With HSE06, we obtain for ordered Ga0.6In0.4Bi in I-4m2, no. 119 a volume of 34.5 Å³/atom.

Calculations on LaSnO (lanthanum tin oxide) in P4/nmm, no. 129 with r²SCAN yield a volume of 23.4 Å³/atom.

With PBEsol, we obtain for Mn3Ir in Pm-3n (remark: not the ground state) a volume of 11.7 Å³/atom.

With MS-PBEl, we obtain for InGa3NAs3 in Pm a density of states within about 0.2 eV of the Fermi level of 0.043 states/eV per atom.

With r²SCAN, we obtain for ordered Si0.5Sn0.5O2 in Cmmm, no. 65 an energy of formation of -2.23 eV/atom.

With PBEsol, we obtain for the Ti-Pt-Ni-Zn compound TiPtNiZn in I-4m2, no. 119 (-2.25% strain along [100], no Poisson relaxation) a mean Fermi velocity of 1.531 10⁵ m/s, an energy relative to the unstrained cell of 4.934 meV/atom and a uniaxial stress, positive in tension of -5.479 GPa.

Calculations on RbScO2 in I-42d (on the lattice of RbAlO2) with evGW0@PBEsol yield a theoretical smallest direct gap of 6.240 eV.

Calculations on tetragonal scheelite BiVO4 in I41/a with HSE06 yield a theoretical band gap of 3.41 eV.

With PET-OMat-S (machine-learned potential), we obtain for the Y-Zr-Ir-Al compound YZrIr2Al in I-4m2, no. 119 (uniaxial strain ε = +1.2% along [001]) a volume of 20.1 Å³/atom.

Calculations on the Ca-Pt-Au compound Ca2PtAu3 in R-3m, no. 166 (in the unit cell of Ca2PtNi3) with PBEsol yield a density of states within about 0.2 eV of the Fermi level of 0.434 states/eV per atom, a Drude plasma energy (mean over directions) of 4.596 eV, a Drude plasma energy (in the basal plane) of 4.805 eV, a Drude plasma energy (along c) of 4.147 eV, a resistivity times mean free path, ρλ (mean over directions) of 12.70 10⁻¹⁶ Ω m² and a resistivity times mean free path, ρλ (in the basal plane) of 11.72 10⁻¹⁶ Ω m².

Calculations on BeHgMnTe3 (beryllium mercury manganese telluride) in Imm2, no. 44 with GAM (remark: not the ground state) yield a lowest optical phonon at the zone centre (negative if imaginary) of 29.21 cm⁻¹.

Calculations on ZnHg3SeTe3 in Cm, no. 8 with vdW-DF-cx yield a theoretical band gap of 0.00 eV.

Calculations on the Ag-Mg compound AgMg5 in P-62m, no. 189 with r²SCAN yield a density of 3.082 g/cm³, a mean distance to the nearest neighbour of 3.021 Å, a lattice constant a of 5.371 Å, a lattice constant c of 4.948 Å and a mean distance from Mg to its 12 nearest neighbours of 3.082 Å.

With PET-OMAD-S (machine-learned potential), we obtain for the Ta-Mo-Rh-Pt compound TaMoRhPt in Pmmm, no. 47 a bulk modulus of 289 GPa.

With PBEsol, we obtain for CoPt3 in C2/m a volume of 14.1 Å³/atom. When CoPt3 (Pm-3m) is measured, the volume is 14.06 Å³/atom (diffraction).

With r²SCAN, we obtain for K2EuCdBiSb in I212121 an energy of formation of -0.73 eV/atom.

Calculations on Zr2SnS6 in C2/m (on the lattice of Zr2TiS6) with r2SCAN+rVV10 yield a mean distance to the nearest neighbour of 2.520 Å and a mean distance from the Sn site to its 6 nearest neighbours of 2.555 Å.

With LDA, we obtain for SrAg2Se2 (strontium silver selenide) in I4/mmm, no. 139 (remark: doubtful: the gap is so narrow that the bands may be crossed or inverted) a theoretical smallest direct gap of 0.395 eV.

With BLYP, we obtain for Mg2S3O in P21, no. 4 a mean electron mass of 1.35 m_e.

Calculations on ordered GaP0.6Sb0.4 in R3m, no. 160 with SevenNet-0 (machine-learned potential) yield a lowest optical phonon at the zone centre (negative if imaginary) of 27.74 cm⁻¹.

Calculations on Ni4SnSiO8 in F-43m (at 8 GPa) with rigid-ion Morse (force field) yield a volume of 10.1 Å³/atom.

With DD-r2SCANH, we obtain for AlRbBr3Cl3 in P1, no. 1 a theoretical band gap of 5.14 eV.

With LDA, we obtain for the Ta-Cu compound TaCu2 in Fmmm, no. 69 a volume of 13.0 Å³/atom.

With PBEsol, we obtain for the Fe-Ir compound FeIr7 in Fm-3m, no. 225 (5 GPa) (remark: not the ground state) a spin polarisation near the Fermi level of 25.80 % and a largest spin moment on one atom of 2.606 μB.